DFT results

B1 scandium nitride, +1.5% strain applied along the [001] axis | optB88-vdW | V/N 12 Å³ per atom [observed: unstrained ScN (Fm-3m): volume 11.39 Å³/atom (diffraction)]